Computed values

Calculations on ZnSc2S4 in Fd-3m with PBE+D3 yield a volume of 20 Å³/atom.

Calculations on VCuRb2S4 in Fddd with PBEsol yield a volume of 26 Å³/atom. In experiments on it, the volume is 26.55 Å³/atom (293 K, diffraction).

Calculations on kotoite-type trinickel diborate with r2SCAN, with HSE06's ε∞ yield a static dielectric constant of 7.

With vdW-DF-cx, we obtain for orthorhombic LaFeO3 in Pnma a lattice constant a of 5.397 Å, a lattice constant b of 7.627 Å and a lattice constant c of 5.466 Å. In the lab, it shows a = 3.92 Å (perovskite, on the paper's own axes).

With r2SCAN0, we obtain for 3C-carborundum in F-43m (remark: without LO-TO splitting) a highest zone-center phonon frequency of 822 cm-1. As measured, it has a highest zone-centre phonon of 797.5 cm⁻¹ (3C (zinc blende), 292 K, FTIR reflectance).

With LDA, we obtain for Co2Na7O6 in C2/c a spin moment of Co of 2.27 μB and a spin moment of O of 0.27 μB.

Calculations on AuLaSb2 in P4/nmm with SCAN yield a lattice constant a of 4.455 Å and a lattice constant c of 10.463 Å. In the lab, AuLaSb2 (P4/nmm) shows a = 4.436, c = 10.432 Å (diffraction).

Calculations on indium orthovanadate-III (at the r²SCAN equilibrium geometry) with r2SCANh yield a calculated band gap of 4.5 eV.

With r2SCAN0, we obtain for β-germanium(II) telluride a volume of 26 Å³/atom. Experiment gives it a volume of 27.27 Å³/atom (diffraction).

With PBE+U, we obtain for lutetium manganite in P63cm a net magnetic moment of 0.3 μB/atom.

Calculations on barium zinc fluoride in Cmc21 (at the r2SCAN+D4 geometry) with r2SCAN yield an electronic permittivity of 2.42.

Calculations on delta-CsPbI3 in Pnma with BLYP yield a formation energy of -1.1 eV/atom. In the lab, CsPbI3 (Pnma) shows a formation enthalpy of -538.9 kJ/mol (solution calorimetry in DMSO).

Calculations on zinc-blende InAs in F-43m with PBEsol, at 300 K with vibrations, on the crystal relaxed again in that yield a volume of 28 Å³/atom. In experiments on it, the volume is 27.79 Å³/atom (diffraction).

With LDA, we obtain for CrCl3 in C2/m (remark: in its own antiferromagnetic order) a net magnetic moment of 0.0 μB/atom. Experimentally, CrCl3 (rhombohedral low-temperature phase, R-3) has a saturation moment per atom of 0.75 μB (in a saturating field, 2 K, magnetization).

With SCAN, we obtain for tetragonal scheelite bismuth vanadium tetraoxide a volume of 13 Å³/atom. As measured, BiVO4 (Pbcn) has a volume of 13.51 Å³/atom (diffraction).

Calculations on B2 AlSc with PET-MAD (a learned potential that was trained on r2SCAN), at its own relaxed structure and not DFT's yield a formation energy of -0.5 eV/atom.